HfZrH<sub>4</sub> (hafnium zirconium hydride) (space group #12), (010) face, d<sub>slab</sub> = 7.0 Å
functional: r²SCAN
WF: 2.9 eV

AgBi2S3Br (space group P21/m)
functional: rSCAN
hole effective mass (harmonic mean over directions): 0.559 m0

In (space group #229), (001) face, d<sub>slab</sub> = 9.3 Å
functional: PET-MAD-S 1.6 (machine-learned potential)
surface energy σ: 0.5 J m⁻²
observed: In (I4/mmm): mean surface energy 0.6 J/m²

LaCo<sub>2</sub>B<sub>2</sub> (lanthanum cobalt boride) (space group #139), (100) face, d<sub>slab</sub> = 7.1 Å
functional: GGA-PBEsol
density of electronic states g(E) within roughly 0.2 eV on either side of the Fermi level: 0.736 states/eV per atom

PbGeCTe (space group #156), two-dimensional (2D) nanosheet, 3 ML
functional: rev-vdW-DF2
cleavage energy E<sub>cl</sub>: 0.5 J m⁻²

BiSbSe2Te, sheet
functional: SCAN
ionization potential: 5.9 eV

Sn<sub>2</sub>Si<sub>3</sub>Ge<sub>3</sub>C<sub>2</sub> (space group #156)
functional: GGA-PBEsol
remark: doubtful: it includes the strain energy of another functional's geometry
ΔH<sub>mix</sub> relative to Sn<sub>2</sub>Si<sub>3</sub>C<sub>5</sub> (P3m1) and Sn<sub>2</sub>Si<sub>3</sub>Ge<sub>5</sub> (P3m1): 267.3 meV per atom

ScInO<sub>3</sub> (scandium indium oxide) (space group #148), (0001) face, d<sub>slab</sub> = 4.8 Å
functional: MACE-MPA-0+D3(BJ) (machine-learned potential)
surface energy σ: 1.7 J m⁻²

Mg3Sb2P4 (space group P-43m), neutral Sb vacancy (site 2 of 2), 36-atom cell
functional: r²SCAN
mean radial displacement of the defect's first coordination shell (positive outward): 0.232 Å
maximum host-atom displacement: 0.232 Å

K<sub>8</sub>Se<sub>3</sub>S (space group #221)
functional: GGA-PBE
effective mass of electrons: 0.33 m0

ScCuS<sub>2</sub> (scandium copper sulfide) (space group #156), (11-20) face, d<sub>slab</sub> = 3.7 Å
functional: HSEsol
computed E<sub>g</sub>^dir: 2.835 eV
observed: bulk ScCuS2 (P3m1): smallest direct gap 2.3 eV (optical absorption)

hawleyite (CdS)
functional: PBE+D4
hole effective mass (harmonic mean over directions): 0.279 m0
Voigt–Reuss–Hill shear modulus: 16.04 GPa
E<sub>VRH</sub>: 44.02 GPa
elastic stiffness constant C<sub>11</sub>: 68.90 GPa
elastic stiffness constant C<sub>12</sub>: 51.96 GPa
elastic stiffness constant C<sub>44</sub>: 24.55 GPa
observed: CdS (P63mc): hole mass 0.8 m_e (density-of-states), Young's modulus 45 GPa; CdS (hexagonal, P63mc): shear modulus 15 GPa (293 K, polycrystal average from single-crystal data)

In<sub>2</sub>GaAl<sub>2</sub>As<sub>5</sub> (indium gallium aluminum arsenide) (space group #160)
functional: PET-MAD-S 1.6 (machine-learned potential)
remark: without LO-TO splitting
maximum zone-center phonon frequency (no LO-TO splitting): 378 cm⁻¹

ilmenite KSbO<sub>3</sub>, antimony-site tin, 1 in every 8 substituted
functional: RPBE
net spin magnetic moment per cell: 1 μB
largest local spin magnetic moment μ<sub>spin</sub>: 0.110 μB

Nb<sub>2</sub>Cr<sub>2</sub>CN (space group #11), (010) face, d<sub>slab</sub> = 6.1 Å
functional: r²SCAN
density of electronic states g(E) within roughly 0.2 eV on either side of the Fermi level: 0.652 states/eV per atom

InGaAlAs<sub>3</sub> (indium gallium aluminum arsenide) (space group #156), (11-20) face, d<sub>slab</sub> = 8.2 Å
functional: GGA-PBEsol
mean nearest-neighbour distance: 2.471 Å
film thickness (nucleus to nucleus): 7.083 Å
closest atom–atom distance: 2.426 Å